[PET-OMat-S+D3(BJ) (machine-learned potential)] MoWS2Te2 (P-6m2, No. 187), +4.5% equibiaxial strain in (0001), other strain components zero: energy relative to the unstrained cell = 52.74 meV/atom, mean in-plane stress, positive in tension = 8.296 GPa
[PET-OMat-S (machine-learned potential)] In2Hf3Sr3C2 (P-4m2, No. 115): volume = 23.6 Å³/atom
[r2SCAN meta-GGA] Pt3Ta5Si8 (Pm, No. 6), +2.25% equibiaxial strain in (001), other strain components zero: calculated band gap = 0.00 eV
[PET-OMat-S (machine-learned potential)] PtPdGa2 (P4/mmm): elastic constant C44 = 37.16 GPa, Poisson's ratio (Hill average) = 0.426
[DFT (PBE)] InLiS2 (R3m, No. 160): volume = 23.4 Å³/atom; vs lab value: InLiS2 (Pna21): volume 22.43 Å³/atom (diffraction)
[DFT (PBE)] Ni2RuCoZr2Si4 (C222, No. 21): density of states within about 0.2 eV of the Fermi level = 0.501 states/eV per atom, spin polarisation near the Fermi level = -10.08 %, largest spin moment on one atom = 0.498 μB
[DFT (PBE)] zinc-blende CdSe (F-43m): bulk modulus = 46 GPa; vs lab value: CdSe (P63mc): bulk modulus 53 GPa
[r2SCAN meta-GGA] SiO2 (Cc), -3.6% uniaxial strain along [010], other dimensions held: mean electron mass = 0.54 m_e; vs lab value: SiO2 (amorphous): electron mass 0.5 m_e (film, tunnelling effective mass, thermally grown thin oxide, Fowler-Nordheim tunnelling)
[DFT (PBEsol)] PbS (P63/mmc, No. 194): density = 7.625 g/cm³, mean distance to the nearest neighbour = 2.970 Å, lattice constant a = 4.067 Å, lattice constant c = 7.274 Å, shortest distance from Pb to another atom = 2.970 Å; vs lab value: PbS (galena, Fm-3m): density 7.58 g/cm³ (298 K, approximate)
[MACE-MPA-0+D3(BJ) (machine-learned potential)] Hf2SSe3 (P3m1): elastic constant C44 = 10.67 GPa
[DFT (PBE)] stannite-type FeCu2GeS4: net moment = 0.47 μB/atom
[PET-OMat-S (machine-learned potential)] CaPbPt3O8 (R3m), +3% uniaxial strain along [11-20], other dimensions held: energy relative to the unstrained cell = 8.395 meV/atom, uniaxial stress, positive in tension = 6.086 GPa
[PET-OMat-S (machine-learned potential)] Ga2CuGd (Cmmm, No. 65): energy of formation = -0.51 eV/atom
[DFT (PBEsol)] FeSb (Cmcm), +1% biaxial strain in the (001) plane, other dimensions held: net moment = 0.00 μB/atom
[PBE+U] ZnCoPb2Se4 (P4/mmm, No. 123): calculated band gap = 0.00 eV
[PET-MAD-S 1.6 (machine-learned potential)] Al3GaSb4 (P-4m2, No. 115), P = 2 GPa: volume = 28.3 Å³/atom